Computed values

According to DFT-LDA, a neutral vacancy on the Y sublattice (site 1 of 2) in Y4SnN2S in #187 (32-atom cell, from the pure elements) (remark: doubtful: it includes the strain energy of another functional's geometry) has a defect formation energy of 3.99 eV. At the optPBE-vdW level, the (11-20) In2S3 surface in #167 (6.6 Å film) shows a surface energy of 0.54 J/m2. According to MACE-MPA-0 (machine-learned potential), ordered Hg0.5Zn0.5S in #8 has a bulk modulus of 58 GPa. According to r²SCAN, Mg3Ag2Ga4Al2 in #164 has a volume of 18.8 Å³/atom. At the BEEF-vdW level, the (10-10) Ti5In surface in #189 (17.5 Å film) shows a density of states within about 0.2 eV of the Fermi level of 1.326 states/eV per atom. According to GGA-PBEsol, Br-site Se (site 2 of 5) in CsHf2Br9 in #13 (1 in 36) has a net spin moment of the cell of 1 μB and a largest spin moment on one atom of 0.530 μB. According to r²SCAN, a slab model of the (010) surface of MgOsO4 (about 13 Å thick ({110} on the underlying tetragonal axes)) has a work function of 5.91 eV. In experiments on YVO4 (I41/amd), the volume is 13.28 Å³/atom (diffraction). According to GGA-PBEsol, scheelite-type YVO4 in I41/a has a volume of 11.6 Å³/atom. At the HSE03 level, the (11-20) CrTiHfN3 surface in #156 (7.7 Å film) (remark: not the ground state) shows a calculated band gap of 0.00 eV. At the SG4 level, Mg2NiAg in #123 shows a density of states within about 0.4 eV of the Fermi level of 0.415 states/eV per atom. According to MACE-MPA-0 (machine-learned potential), half-Heusler TiNiGe in F-43m has a longitudinal speed of sound in a polycrystal of 5.891 km/s, a transverse speed of sound in a polycrystal of 3.180 km/s and an elastic Debye temperature of 427.1 K. At the r²SCAN level, V substituting for Ta in TaRe3S4Te4 in R3m (1 in 4) shows a density of states within about 0.4 eV of the Fermi level of 0.395 states/eV per atom. At the DFT-LDA level, the (100) Li2HgSiSe4 surface in #121 (11.4 Å film) shows an ionization energy of 4.92 eV. At the TPSSh level, Ac2CoSnO6 in #12 (remark: not the ground state) shows a calculated widest gap near the Fermi level of 2.265 eV, a calculated gap between filled and empty levels of 2.265 eV and a largest spin moment on one atom of 2.640 μB. At the r²SCAN level, LaYAgAl in #99 shows a density of states within about 0.2 eV of the Fermi level of 0.672 states/eV per atom and a mean Fermi velocity of 3.453 10⁵ m/s. According to r²SCAN, the (110) FePd2Au surface in #123 (7.8 Å film) has a density of states within about 0.2 eV of the Fermi level of 0.478 states/eV per atom, a spin polarisation near the Fermi level of -43.26 % and a largest spin moment on one atom of 3.564 μB.